When Co5Ga6 [Immm] (+1% uniaxial strain along [100]) is calculated with r2SCAN, the a-axis length is 4.056 Å, the b is 5.556 Å, the c is 12.02 Å, the crystallographic density Dx is 8.743 g/cm^3, the nearest-neighbor distance averaged over all atoms is 2.430 Å and the distance from gallium to the closest atom in its first coordination shell is 2.416 Å.
We ran r2SCAN on Cd5Cu [No. 65] (at p = 8 GPa) and found that its a-axis length is 4.154 Å, its b is 12.37 Å, its c is 4.165 Å, its crystallographic density Dx is 9.710 g/cm^3, its nearest-neighbor distance averaged over all atoms is 2.874 Å and its distance from copper to the closest atom in its first coordination shell is 2.876 Å.
We ran PBEsol on MnCu2TeO6 [No. 146] (biaxial ε∥ = -0.75%, (0001) plane) and found that its a-axis length is 5.148 Å, its c is 13.43 Å, its crystallographic density Dx is 6.556 g/cm^3, its nearest-neighbor distance averaged over all atoms is 1.934 Å, its maximum first-shell Mn–neighbour separation r_max is 1.956 Å and its εzz (z normal to the (0001) plane) is -0.054 %.
When ordered Cd0.6Zn0.4Te [No. 8] is calculated with PBEsol, the a-axis length is 14.84 Å, the b is 4.458 Å, the c is 10.95 Å, the crystallographic density Dx is 5.822 g/cm^3, the nearest-neighbor distance averaged over all atoms is 2.683 Å and the cell angle beta (conventional cell) is 119.4 degrees.
We ran r2SCAN+D3(BJ) on W3ZrS6Te2 [Imm2] (+2% uniaxial strain along [001]) and found that its a-axis length is 3.323 Å, its b is 25.86 Å, its c is 5.923 Å, its crystallographic density Dx is 7.114 g/cm^3, its nearest-neighbor distance averaged over all atoms is 2.482 Å and its distance from tellurium to the closest atom in its first coordination shell is 2.728 Å.
When MnNi5Al4 [No. 123] is calculated with PBEsol, the a-axis length is 2.857 Å, the c is 14.39 Å, the crystallographic density Dx is 6.451 g/cm^3 and the nearest-neighbor distance averaged over all atoms is 2.476 Å.
We ran PBEsol on FeCo3B4 [No. 6] ([010] axis strained uniaxially by -2.25%) and found that its a-axis length is 3.924 Å, its b is 2.958 Å, its c is 5.178 Å, its crystallographic density Dx is 7.621 g/cm^3, its nearest-neighbor distance averaged over all atoms is 1.944 Å and its distance from iron to the closest atom in its first coordination shell is 2.093 Å.
When In2GaSe2S [No. 156] is calculated with r2SCAN+D3(BJ), the a-axis length is 3.878 Å, the c is 24.63 Å, the crystallographic density Dx is 5.067 g/cm^3, the nearest-neighbor distance averaged over all atoms is 2.544 Å, the distance from gallium to the closest atom in its first coordination shell is 2.498 Å and the maximum first-shell Ga–neighbour separation r_max is 2.618 Å.
When tungsten diselenide [No. 187] (at p = 2 GPa) is calculated with r2SCAN+rVV10, the a-axis length is 3.283 Å, the c is 19.76 Å, the crystallographic density Dx is 9.231 g/cm^3, the nearest-neighbor distance averaged over all atoms is 2.527 Å, the distance from tungsten to the closest atom in its first coordination shell is 2.526 Å and the maximum first-shell W–neighbour separation r_max is 2.527 Å. In experiments on WSe2 (P63/mmc) at ambient pressure, the density is 9.32 g/cm³.
We ran r2SCAN on Hf3CoNi2Si3 [No. 156] ([0001] axis strained uniaxially by +4.5%) and found that its a-axis length is 3.880 Å, its c is 11.29 Å, its crystallographic density Dx is 8.976 g/cm^3, its nearest-neighbor distance averaged over all atoms is 2.435 Å, its distance from nickel to the closest atom in its first coordination shell is 2.365 Å and its maximum first-shell Ni–neighbour separation r_max is 3.286 Å.
When VMo8 [I4/mmm] (+1.6% biaxial strain in the (001) plane) is calculated with r2SCAN, the a-axis length is 9.543 Å, the c is 3.102 Å, the crystallographic density Dx is 9.624 g/cm^3, the nearest-neighbor distance averaged over all atoms is 2.721 Å, the distance from vanadium to the closest atom in its first coordination shell is 2.719 Å and the maximum first-shell V–neighbour separation r_max is 2.719 Å.
When Ga2Al3N4P [No. 119] is calculated with r2SCAN, the a-axis length is 3.293 Å, the c is 22.52 Å, the crystallographic density Dx is 4.180 g/cm^3 and the nearest-neighbor distance averaged over all atoms is 1.968 Å.
We ran r2SCAN on HfFeAl5 [No. 123] (biaxial ε∥ = -3.6%, (110) plane) and found that its a-axis length is 4.070 Å, its c is 6.410 Å, its crystallographic density Dx is 5.787 g/cm^3, its nearest-neighbor distance averaged over all atoms is 2.500 Å, its distance from aluminum to the closest atom in its first coordination shell is 2.387 Å and its maximum first-shell Al–neighbour separation r_max is 2.971 Å.
When Gd4Ru7Ge6 [Im-3m] is calculated with PBE+U, the a-axis length is 8.427 Å.
We ran PBEsol on FePdS2 [No. 187] (at p = 4 GPa) and found that its a-axis length is 3.010 Å, its crystallographic density Dx is 6.619 g/cm^3, its nearest-neighbor distance averaged over all atoms is 2.223 Å, its distance from palladium to the closest atom in its first coordination shell is 2.247 Å, its maximum first-shell Pd–neighbour separation r_max is 2.247 Å and its dilatation ΔV/V is -3.345 %.
When MnCo2Ga3 [No. 123] (at p = 4 GPa) is calculated with PBEsol, the a-axis length is 2.760 Å, the c is 9.159 Å, the crystallographic density Dx is 9.091 g/cm^3, the nearest-neighbor distance averaged over all atoms is 2.460 Å, the distance from gallium to the closest atom in its first coordination shell is 2.439 Å and the maximum first-shell Ga–neighbour separation r_max is 2.939 Å.
When YMn2Co2 [No. 139] is calculated with r2SCAN (remark: doubtful), the a-axis length is 3.913 Å, the c is 10.15 Å, the crystallographic density Dx is 6.765 g/cm^3, the nearest-neighbor distance averaged over all atoms is 2.435 Å, the distance from yttrium to the closest atom in its first coordination shell is 2.970 Å and the maximum first-shell Y–neighbour separation r_max is 3.205 Å.
We ran PBEsol on double perovskite Sr2AlSbO6 and found that its a-axis length is 7.775 Å, its crystallographic density Dx is 5.935 g/cm^3 and its nearest-neighbor distance averaged over all atoms is 2.085 Å.
We ran HSE06 on NiAs-type BaO [P63/mmc] (-1.6% biaxial strain in the (11-20) plane) and found that its a-axis length is 3.750 Å, its c is 6.488 Å, its crystallographic density Dx is 6.349 g/cm^3, its nearest-neighbor distance averaged over all atoms is 2.690 Å, its distance from barium to the closest atom in its first coordination shell is 2.690 Å and its maximum first-shell Ba–neighbour separation r_max is 2.733 Å. Measurements on unstrained BaO (cubic, Fm-3m) find a density of 5.992 g/cm³ (single crystal, 298 K).
When Li2BeSiTe4 [No. 1] (biaxial ε∥ = +1.5%, (001) plane) is calculated with PBEsol, the a-axis length is 7.353 Å, the b is 7.436 Å, the c is 8.757 Å, the crystallographic density Dx is 4.058 g/cm^3, the nearest-neighbor distance averaged over all atoms is 2.462 Å and the distance from beryllium to the closest atom in its first coordination shell is 2.261 Å.
We ran r2SCAN on Hf2V3Fe [No. 166] and found that its a-axis length is 5.167 Å, its c is 11.98 Å, its crystallographic density Dx is 10.17 g/cm^3 and its nearest-neighbor distance averaged over all atoms is 2.629 Å.
When CrPt3 [No. 139] (spin-unpolarized) is calculated with PBEsol, the a-axis length is 3.816 Å, the c is 15.48 Å, the crystallographic density Dx is 18.78 g/cm^3 and the nearest-neighbor distance averaged over all atoms is 2.681 Å.
We ran PBEsol on FePd2Cu [No. 139] (spin-parallel state) and found that its a-axis length is 3.875 Å, its c is 7.013 Å, its crystallographic density Dx is 10.48 g/cm^3 and its nearest-neighbor distance averaged over all atoms is 2.613 Å.
We ran PBEsol on Ag5PS4Cl2 [No. 38] and found that its a-axis length is 7.303 Å, its b is 11.10 Å, its c is 6.069 Å, its crystallographic density Dx is 5.196 g/cm^3 and its nearest-neighbor distance averaged over all atoms is 2.319 Å. In the lab, it shows a = 7.409, b = 11.143, c = 6.258 Å (diffraction, on the paper's own axes).